{"compound": "Ta3As5", "space_group": "Pmmm, no. 47", "system": "at 8 GPa", "method": "SCAN", "density of states within about 0.2 eV of the Fermi energy [states/eV per atom]": 0.513}
{"compound": "Au3Sr2Sb3O8", "space_group": "R32, no. 155", "system": "on the lattice of Ba2Au3Sb3O8", "method": "WC", "density of states within about 0.4 eV of the Fermi energy [states/eV per atom]": 0.381}
{"compound": "WMoN2", "space_group": "P3m1", "system": "P3m1 order with 6% unlike pairs", "method": "optB88-vdW", "density of states within about 0.4 eV of the Fermi energy [states/eV per atom]": 0.398}
{"compound": "Zn4W3Nb3", "space_group": "Amm2, no. 38", "system": "-1.2% biaxial strain in the (010) plane", "method": "PBE", "density of states within about 0.2 eV of the Fermi energy [states/eV per atom]": 0.398, "strain energy Es [meV atom⁻¹]": 5.467, "average of the two in-plane principal stresses (tension taken as positive) [GPa]": -4.437}
{"compound": "PdPtGeSi", "space_group": "Pmn21, no. 31", "system": "+1% uniaxial strain along [001]", "method": "PBEsol", "lattice constant a [Å]": 3.551, "lattice parameter b [Å]": 5.688, "lattice constant c [Å]": 6.110, "crystallographic density Dx [g/cm3]": 10.82, "mean nearest-neighbor separation [Å]": 2.449, "smallest first-neighbour distance of palladium [Å]": 2.480}
{"compound": "AlInN2", "space_group": "P3m1, no. 156", "system": "+1% uniaxial strain along [0001]", "method": "GLLB-SC", "theoretical band-gap energy [eV]": 1.79, "experiment": "Al0.5In0.5N (alloy, wurtzite, P63mc): optical gap 2.56 eV (film, sputtered on sapphire, degenerate n-type 10^20-10^21 cm-3, Burstein-Moss shifted)"}
{"compound": "Ti3NbO8", "space_group": "P2/m, no. 10", "system": "+4.5% shear strain between [010] and [001]", "method": "PBE", "theoretical band-gap energy [eV]": 0.00}
{"compound": "NiLiO6I", "space_group": "P312, no. 149", "method": "HSEsol", "theoretical band-gap energy [eV]": 2.78}
{"compound": "Hg13Fe", "space_group": "C2/m, no. 12", "method": "PBE", "theoretical band-gap energy [eV]": 0.00}
{"compound": "Fe2RuPb", "space_group": "Fm-3m", "method": "PBEsol", "average volume per atom [Å^3/atom]": 14.5}
{"compound": "NbZrPb2O6", "space_group": "P4/mmm, no. 123", "system": "+3% uniaxial strain along [001], other dimensions held", "method": "PBEsol", "mean nearest-neighbor separation [Å]": 2.211, "smallest first-neighbour distance of oxygen [Å]": 2.038, "d_max from O to its first coordination shell [Å]": 2.167}
{"compound": "Al4Ni3", "space_group": "R-3m, no. 166", "method": "PBEsol", "average volume per atom [Å^3/atom]": 13.0}
{"compound": "Cr2LaP2", "space_group": "Pmmn, no. 59", "method": "PBE", "E_form [eV atom⁻¹]": -0.63}
{"compound": "tetragonal dimanganese antimonide", "system": "-1.5% uniaxial strain along [001]", "method": "r2SCAN", "density of states within about 0.4 eV of the Fermi energy [states/eV per atom]": 0.597, "largest local spin magnetic moment μ_spin [Bohr magnetons]": 3.797, "experiment": "unstrained Mn2Sb (Cu2Sb type, P4/nmm): ordered moment 3.87 μB (for Mn, M(II) site)"}
{"compound": "C54 TiSi2", "space_group": "Fddd", "system": "at 8 GPa", "method": "PBEsol", "lattice constant a [Å]": 4.680, "lattice parameter b [Å]": 8.020, "lattice constant c [Å]": 8.403, "crystallographic density Dx [g/cm3]": 4.383, "mean nearest-neighbor separation [Å]": 2.490, "smallest first-neighbour distance of silicon [Å]": 2.483, "experiment": "TiSi2 (Fddd): a = 4.8, b = 8.27, c = 8.55 Å (quoted from Rosenkranz and Frommeyer, on the paper's own axes); TiSi2 (orthorhombic, Fddd) at ambient pressure: density 3.9 g/cm³"}
{"compound": "AgSi3", "space_group": "P63/mmc, no. 194", "method": "PBEsol", "theoretical band-gap energy [eV]": 0.00}
{"compound": "TiTaCo6", "space_group": "P4/mmm", "system": "+4.5% biaxial strain in the (100) plane, other dimensions held", "method": "MACE-MPA-0 (machine-learned potential)", "strain energy Es [meV atom⁻¹]": 62.44, "average of the two in-plane principal stresses (tension taken as positive) [GPa]": 16.85}
{"compound": "Mn2Sr2BaO5", "space_group": "Immm, no. 71", "method": "r2SCAN", "total magnetic moment per atom [μB/atom]": 0.77}
{"compound": "InSb3Se6", "system": "two-dimensional crystal", "method": "r2SCAN", "remark": "doubtful", "electron affinity χ [eV]": 4.56}
{"compound": "Mg2CdZnO4", "space_group": "P3m1", "system": "P3m1 order with 10% unlike pairs", "method": "PBEsol", "remark": "doubtful: it includes the strain energy of another functional's geometry", "relative energy vs. the P3m1 ordering with 20% heteroatomic pairs [meV atom⁻¹]": 4.630}
{"compound": "Al2ZnSiO6", "space_group": "P-3m1, no. 164", "method": "PBE+D3(BJ)", "theoretical Eg (direct) [eV]": 0.561}
{"compound": "CuZnCeO4", "space_group": "I4mm, no. 107", "method": "SevenNet-0 (machine-learned potential)", "stiffness matrix element C11 [GPa]": 217.4, "stiffness matrix element C12 [GPa]": 127.7, "stiffness matrix element C13 [GPa]": -4.16, "stiffness matrix element C33 [GPa]": 78.21, "stiffness matrix element C44 [GPa]": -36.57}
{"compound": "tetragonal CsO2", "space_group": "I4/mmm", "system": "at 4 GPa", "method": "r2SCAN", "remark": "without LO-TO splitting", "ω_max(Γ) [1/cm]": 1209, "experiment": "CsO2 (I4/mmm) at ambient pressure: highest zone-centre phonon 1134 cm⁻¹ (powder, 295 K, Raman)"}
{"compound": "MoAl2", "space_group": "I4/mmm", "method": "PET-OMat-S (machine-learned potential)", "remark": "doubtful: the cell is unstable against strain in DFT", "stiffness matrix element C11 [GPa]": 117.8, "stiffness matrix element C12 [GPa]": 219.1, "stiffness matrix element C13 [GPa]": 99.96, "stiffness matrix element C33 [GPa]": 224.2, "stiffness matrix element C44 [GPa]": 90.93}
{"compound": "Ge3Sn3N8", "space_group": "Pm, no. 6", "method": "PBE", "remark": "doubtful", "harmonic average of the effective mass of holes over crystal directions [m₀]": 1.719}
{"compound": "tetragonal BaTiO3", "space_group": "P4mm", "method": "PBEsol", "theoretical Eg (direct) [eV]": 2.349, "experiment": "smallest direct gap 3.05 eV (298 K, optical absorption)"}
{"compound": "PVO3", "space_group": "P4mm, no. 99", "system": "at 5 GPa", "method": "PBEsol", "average volume per atom [Å^3/atom]": 11.1}
{"compound": "Nb4AsP3", "space_group": "Cm", "method": "PBE", "E_form [eV atom⁻¹]": -0.94}
{"compound": "MoSTe", "space_group": "P3m1", "system": "-2% biaxial strain in the (0001) plane", "method": "rVV10", "strain energy Es [meV atom⁻¹]": 10.39, "average of the two in-plane principal stresses (tension taken as positive) [GPa]": -3.924}
{"compound": "TaSi2C2Sn", "space_group": "Imm2, no. 44", "method": "r2SCAN", "remark": "doubtful: it includes the strain energy of another functional's geometry", "E_form [eV atom⁻¹]": 0.26}
{"compound": "MnCdTe2", "space_group": "Cmmm, no. 65", "system": "-1% biaxial strain in the (100) plane", "method": "CHGNet 0.3.0 (machine-learned potential)", "strain energy Es [meV atom⁻¹]": 1.045, "average of the two in-plane principal stresses (tension taken as positive) [GPa]": -0.629}
{"compound": "titanium monocarbide (TiC)", "space_group": "P63/mmc, no. 194", "system": "+2% biaxial strain in the (10-10) plane, other dimensions held", "method": "PBEsol", "theoretical band-gap energy [eV]": 0.00}